Calculated properties

We ran PBEsol on Sr2Zr2Ni3O8 in I4/mmm and found that its volume is 12.5 A^3/atom. We ran PET-OMat-S (machine-learned potential) on stannite copper zinc germanium selenide in I-42m (at 4 GPa) and found that its volume is 21.3 A^3/atom. In experiments on Cu2ZnGeSe4 (I-42m) at ambient pressure, the volume is 21.73 Å³/atom (diffraction). When ordered Sn0.4Si0.6 in R-3m is calculated with PBE, the volume is 26.3 A^3/atom. When InBNSb in Cm is calculated with PBEsol (remark: doubtful: it relaxed to a cell whose proportions differ from the given one's by over 8%), the volume is 18.2 A^3/atom. When Sn3As2 in Pn-3m (at 1.5 GPa) is calculated with PBEsol, the volume is 29.0 A^3/atom. When yttrium tantalate in P-4m2 is calculated with PBE, the volume is 11.7 A^3/atom. In the lab, YTaO4 (P2/c) shows a volume of 12.21 Å³/atom (diffraction). When aluminum tantalate in Cmmm (at 9 GPa) is calculated with LDA, the volume is 9.8 A^3/atom. In the lab, AlTaO4 (C2/m) at ambient pressure shows a volume of 11.73 Å³/atom (diffraction). When CaAl2Si2 in P-3m1 ((0001)-plane biaxial strain: +1%) is calculated with PBE, the volume is 21.5 A^3/atom. Experimentally, unstrained CaAl2Si2 (P-3m1) has a volume of 21.11 Å³/atom (diffraction). We ran PBEsol on ordered Cd0.25Zn0.75O in P3m1 (ε_[0001] = +4.5%, uniaxial) and found that its volume is 12.9 A^3/atom. We ran PET-OMat-S (machine-learned potential) on In4NPAs2 in Cm (Cm site ordering, fraction of unlike pairs = 46%) and found that its volume is 25.0 A^3/atom. When Zr2Rh in I4/mcm (-2.25% biaxial strain in the (001) plane) is calculated with r2SCAN, the volume is 19.4 A^3/atom. When open-framework Si (Si24) in Cmcm is calculated with MACE-MPA-0 (machine-learned potential), the volume is 21.7 A^3/atom. As measured, Si (Fd-3m) has a volume of 20.02 Å³/atom (diffraction). When ordered SnS1.5Se0.5 in Imm2 (ε_[100] = -2.4%, uniaxial) is calculated with PBEsol, the volume is 23.5 A^3/atom. When MoRu in P-6m2 (-1.2% biaxial strain in the (0001) plane) is calculated with PBE, the volume is 14.5 A^3/atom. We ran MACE-MPA-0 (machine-learned potential) on ordered Hf0.5Ti0.5O2 in R-3m and found that its volume is 10.1 A^3/atom. When cubic perovskite lead titanate is calculated with r2SCAN, the volume is 12.2 A^3/atom. When PbTiO3 (P4mm) is measured, the volume is 12.68 Å³/atom (298 K, diffraction).